Computed values

1. AgCuRb2Te2 [P-6m2]: GGA-PBEsol (remark: without LO-TO splitting) highest zone-center phonon 175 cm-1
2. ordered Hf0.5Ti0.5Mo [P4/mmm]: HSE (remark: without LO-TO splitting) highest zone-center phonon 271 cm-1
3. R-Nb2O5 [C2/m]: r²SCAN (remark: without LO-TO splitting) highest zone-center phonon 826 cm-1 [lab value: highest zone-centre phonon 995 cm⁻¹ (N, 298 K)]
4. NaBiTi2O6 (sodium bismuth titanate) [Imm2], in the NaBiHf2O6 lattice: r2SCAN+D3(BJ)-ATM (remark: without LO-TO splitting) highest zone-center phonon 783 cm-1
5. CdCu4 [I4/m]: PET-OMAD-S (machine-learned potential) (remark: without LO-TO splitting) highest zone-center phonon 206 cm-1
6. Al3CoNiRu [P4mm]: HSE (remark: without LO-TO splitting) highest zone-center phonon 416 cm-1
7. LaS2Tl [R-3m]: r²SCAN (remark: without LO-TO splitting) highest zone-center phonon 243 cm-1
8. anti-CdI2-type tantalum hemicarbide: MACE-MPA-0 (machine-learned potential) (remark: without LO-TO splitting) highest zone-center phonon 574 cm-1
9. ordered Hf0.5Zr0.5C [P4/mmm]: GGA-PBEsol (remark: without LO-TO splitting) highest zone-center phonon 564 cm-1
10. NNi3Sn [Pm-3m], biaxially strained by -3% in the (111) plane: r²SCAN (remark: without LO-TO splitting) highest zone-center phonon 525 cm-1
11. Al3Ir2NiTi3 [P-62m], biaxially strained by +3% in the (0001) plane: HSE (remark: without LO-TO splitting) highest zone-center phonon 347 cm-1
12. C2SiSnV4 [P-6m2]: PET-MAD-S 1.6 (machine-learned potential) (remark: without LO-TO splitting) highest zone-center phonon 634 cm-1
13. CuMoRh [Imm2]: PET-OMat-S (machine-learned potential) (remark: without LO-TO splitting) highest zone-center phonon 237 cm-1
14. Ba2CuO3 [Immm], +1% axial strain in the [001] direction: PET-MAD-S 1.6 (machine-learned potential) (remark: without LO-TO splitting) highest zone-center phonon 439 cm-1
15. Ga4NP3 [Pmm2]: r²SCAN (remark: without LO-TO splitting) highest zone-center phonon 557 cm-1
16. MgGeN2 (magnesium germanium nitride) [R-3m], biaxially strained by +1.5% in the (10-10) plane: r²SCAN (remark: without LO-TO splitting) highest zone-center phonon 681 cm-1
17. Cd3Hg2S4Se [R3m]: MACE-MPA-0 (machine-learned potential) (remark: without LO-TO splitting) highest zone-center phonon 265 cm-1
18. RuB [Immm]: GGA-PBEsol (remark: without LO-TO splitting) highest zone-center phonon 803 cm-1
19. Ca2CdNSb [P4/mmm], in the Ca2ZnNSb lattice: PET-MAD-S 1.6 (machine-learned potential) (remark: without LO-TO splitting) highest zone-center phonon 887 cm-1
20. ordered GaP0.6As0.4 [Imm2]: PET-OMAD-S (machine-learned potential) (remark: without LO-TO splitting) highest zone-center phonon 362 cm-1
21. CdHg6S7 [R3m]: Stillinger-Weber (force field) (remark: without LO-TO splitting) highest zone-center phonon 367 cm-1
22. CdSnSr [P6_3mc]: r²SCAN (remark: without LO-TO splitting) highest zone-center phonon 147 cm-1
23. N4Nb2TaZr [P3m1]: GGA-PBEsol (remark: without LO-TO splitting) highest zone-center phonon 667 cm-1
24. CeCuGe [P6_3/mmc], biaxially strained by -0.8% in the (0001) plane: GGA-PBEsol (remark: without LO-TO splitting) highest zone-center phonon 244 cm-1
25. CuPd5Ti2 [I4/mmm], biaxially strained by -3.6% in the (001) plane: CHGNet 0.3.0 (machine-learned potential) (remark: without LO-TO splitting) highest zone-center phonon 223 cm-1
26. Ag7Sn [Fm-3m]: SevenNet-0 (machine-learned potential) (remark: without LO-TO splitting) highest zone-center phonon 147 cm-1
27. CsF4LiRb2 [Imm2]: PET-MAD-S 1.6 (machine-learned potential) (remark: without LO-TO splitting) highest zone-center phonon 374 cm-1
28. In2AlP2As [I-4m2], -1.6% biaxial strain in the (001) plane: GFN1-xTB (tight binding) (remark: without LO-TO splitting) highest zone-center phonon 377 cm-1
29. GeNi7 [Fm-3m]: r²SCAN (remark: without LO-TO splitting) highest zone-center phonon 311 cm-1
30. Hg2MgS3 [Cc], +3.6% strain along [010], no Poisson relaxation: GGA-PBEsol (remark: without LO-TO splitting) highest zone-center phonon 319 cm-1
31. Zn2GeO4 (zinc germanate) [I-42m], in the Zn2SiO4 lattice: GGA-PBEsol (remark: without LO-TO splitting) highest zone-center phonon 748 cm-1 [lab value: unstrained Zn2GeO4 (R-3): highest zone-centre phonon 802 cm⁻¹ (micro-Raman)]
32. BrHSTl2 [P4mm]: PET-OMat-S (machine-learned potential) (remark: without LO-TO splitting) highest zone-center phonon 2592 cm-1